{"compound": "ordered Sc0.25In0.25Al0.5N", "space_group": "P-4m2", "system": "at 7.5 GPa", "method": "GGA-PBEsol", "volume [Å³/atom]": 12}
{"compound": "Pt3Rh", "space_group": "Pm-3m", "method": "BEEF-vdW", "volume [Å³/atom]": 16}
{"compound": "Ca2AuZn3", "space_group": "R-3m", "method": "r²SCAN", "volume [Å³/atom]": 20}
{"compound": "Y2LaCu", "space_group": "P4mm", "method": "r²SCAN", "volume [Å³/atom]": 29}
{"compound": "HgAl2Se2", "space_group": "R-3m", "method": "mBEEF", "volume [Å³/atom]": 31}
{"compound": "Au2ZnSnTe4", "space_group": "I-42m", "method": "r²SCAN", "volume [Å³/atom]": 32}
{"compound": "ordered Zn2Sn0.5Ge0.5O4", "space_group": "F-43m", "method": "r2SCAN+rVV10", "volume [Å³/atom]": 11}
{"compound": "Mg4La2Zn3Hg", "space_group": "Amm2", "method": "r²SCAN", "volume [Å³/atom]": 24}
{"compound": "ordered Hf0.5Zr0.5Al2", "space_group": "F-43m", "method": "PET-MAD-S 1.6 (machine-learned potential)", "volume [Å³/atom]": 17}
{"compound": "ZnCd5S2Te4", "space_group": "P3m1", "method": "SOGGA", "volume [Å³/atom]": 30}
{"compound": "SrAgO2", "space_group": "P4/mmm", "method": "SCAN", "volume [Å³/atom]": 15}
{"compound": "Ba3P2O2Se6", "space_group": "P-3m1", "system": "-1.5% biaxial strain in the (0001) plane", "method": "GGA-PBEsol", "volume [Å³/atom]": 26}
{"compound": "B5PAs3Sb", "space_group": "R3m", "method": "PET-OMat-S (machine-learned potential)", "volume [Å³/atom]": 14}
{"compound": "Ta4ZrNbC2N4", "space_group": "Cm", "method": "HISS", "volume [Å³/atom]": 12}
{"compound": "Ti3CuAl2", "space_group": "P3m1", "method": "r²SCAN", "volume [Å³/atom]": 16}
{"compound": "Sr3ZnN", "space_group": "Pm-3m", "method": "GGA-PBEsol", "volume [Å³/atom]": 28}
{"compound": "RbBC", "space_group": "P63/mmc", "method": "r2SCAN+D3(BJ)", "volume [Å³/atom]": 13}
{"compound": "K2SCl6", "space_group": "Fm-3m", "method": "GGA-PBEsol", "volume [Å³/atom]": 25}
{"compound": "Co2FePb", "space_group": "Fm-3m", "method": "HSE", "volume [Å³/atom]": 14}
{"compound": "KYSTe", "space_group": "R3m", "method": "HISS", "volume [Å³/atom]": 30}
{"compound": "Ta3Au", "space_group": "Cmmm", "method": "vdW-DF-cx", "volume [Å³/atom]": 17, "observed": "Ta3Au (Pm-3n): volume 17.78 Å³/atom (diffraction)"}
{"compound": "GeSbSe3", "space_group": "R-3", "method": "r2SCAN+D3(BJ)", "volume [Å³/atom]": 27}
{"compound": "ScPt5Al2", "space_group": "I4/mmm", "method": "PET-OMat-S (machine-learned potential)", "volume [Å³/atom]": 15}
{"compound": "PbSi3", "space_group": "C2/m", "method": "HSE", "volume [Å³/atom]": 24}